orthorhombic LiInS2 (Pna21, #33) by DFT-PBE => cell volume per atom 23.4 Å^3/atom [lab value: volume = 22.43 Å³/atom (diffraction)]
orthorhombic Ge3HfF10 (Pmmm, #47) by DFT-PBE => cell volume per atom 12.5 Å^3/atom
orthorhombic TiHf2NbSi8 (Pmm2, #25) by PW91 => cell volume per atom 15.7 Å^3/atom
trigonal InAlSb2 (P3m1, #156), -0.5% biaxial strain in the (0001) plane by DFT-PBEsol => cell volume per atom 31.4 Å^3/atom
tetragonal Ba2BiTaO6 (P4/mmm, #123) by MACE-MPA-0 (machine-learned potential) => cell volume per atom 16.4 Å^3/atom
orthorhombic Si3Ge2C3 (Cmm2, #35), -1.5% biaxial strain in the (001) plane by PET-MAD-S 1.6 (machine-learned potential) => cell volume per atom 13.1 Å^3/atom
trigonal Sn3N4 (P31c, #159) by DFT-PBEsol => cell volume per atom 16.9 Å^3/atom
tetragonal Ti2MnRu (P4/mmm, #123) by DFT (LDA) => cell volume per atom 13.1 Å^3/atom
Cu3In5 (Pm), -0.5% biaxial strain in the (001) plane by DFT-PBEsol => cell volume per atom 19.6 Å^3/atom
trigonal CsAg3O2 (P-3m1, #164) by PET-OMat-S (machine-learned potential) => cell volume per atom 27.6 Å^3/atom
orthorhombic Ge8SiC (Imm2, #44) by DFT-PBE => cell volume per atom 20.9 Å^3/atom
trigonal NbTi2W3N6 (P3m1, #156), at 10 GPa by DFT-PBEsol => cell volume per atom 9.6 Å^3/atom
tetragonal Ti3Ta2Al11 (P4mm, #99) by PET-OMAD-S (machine-learned potential) => cell volume per atom 15.6 Å^3/atom
triclinic AgSnF6 (P-1, #2) by DFT (LDA) (remark: doubtful) => cell volume per atom 13.0 Å^3/atom [lab value: volume = 14.73 Å³/atom (diffraction)]
GeSi3O8 (R3m) by MACE-MPA-0 (machine-learned potential) => cell volume per atom 18.2 Å^3/atom
orthorhombic PbZrO3 (Amm2, #38), +1% biaxial strain in the (010) plane by PET-OMat-S (machine-learned potential) => cell volume per atom 15.2 Å^3/atom [lab value: unstrained PbZrO3 (Amm2): volume = 14.36 Å³/atom (diffraction)]
orthorhombic CrB by SevenNet-l3i5 (machine-learned potential) => cell volume per atom 8.4 Å^3/atom [lab value: volume = 8.55 Å³/atom (diffraction)]
hexagonal Mn2SbP2 (P63/mmc, #194) by rev-vdW-DF2 => cell volume per atom 15.6 Å^3/atom
rhombohedral LiAgF2 (R-3m, #166) by PBE+D3 => cell volume per atom 12.2 Å^3/atom
rhombohedral ScF3 (R-3c, #167) by DFT-PBE => cell volume per atom 16.8 Å^3/atom [lab value: ScF3 (Pm-3m): volume = 16.15 Å³/atom (300 K, diffraction)]
GaAlO3 (Cm) by DFT-PBE => cell volume per atom 10.3 Å^3/atom
trigonal InBNSb (P3m1, #156) by DFT (r2SCAN) => cell volume per atom 17.4 Å^3/atom
orthorhombic B4NP3 (Pmm2, #25) by DFT-PBE => cell volume per atom 10.2 Å^3/atom
orthorhombic ZnMn2O4 (Imma, #74), +1% biaxial strain in the (001) plane by DFT-PBE => cell volume per atom 11.0 Å^3/atom [lab value: unstrained ZnMn2O4 (I41/amd): volume = 10.80 Å³/atom (diffraction)]
LiIrGa2 (Fm-3m) by PW91 => cell volume per atom 14.2 Å^3/atom [lab value: volume = 13.53 Å³/atom (diffraction)]
monoclinic AgCrTaO5 (C2/c, #15) by PBE+U => cell volume per atom 14.2 Å^3/atom
monoclinic Hf2TaC3 (C2/m, #12) by DFT (r2SCAN) => cell volume per atom 12.0 Å^3/atom
trigonal Mo3ReS6Se2 (P3m1, #156) by GFN1-xTB (tight binding) (remark: doubtful: it relaxed to a cell whose proportions differ from the given one's by over 8%) => cell volume per atom 18.2 Å^3/atom
β-PtO2 (Pnnm), +2.4% biaxial strain in the (001) plane by DFT (r2SCAN) => cell volume per atom 11.1 Å^3/atom
Ba7CaSn8O24 (Pm-3m) by SevenNet-l3i5+D3(BJ) (machine-learned potential) => cell volume per atom 14.3 Å^3/atom
tetragonal TiTaRu2 (P4/mmm, #123), -1% uniaxial strain along [001] by SevenNet-l3i5 (machine-learned potential) => cell volume per atom 15.3 Å^3/atom
NbWO4 (Cmmm) by DFT (LDA) => cell volume per atom 11.1 Å^3/atom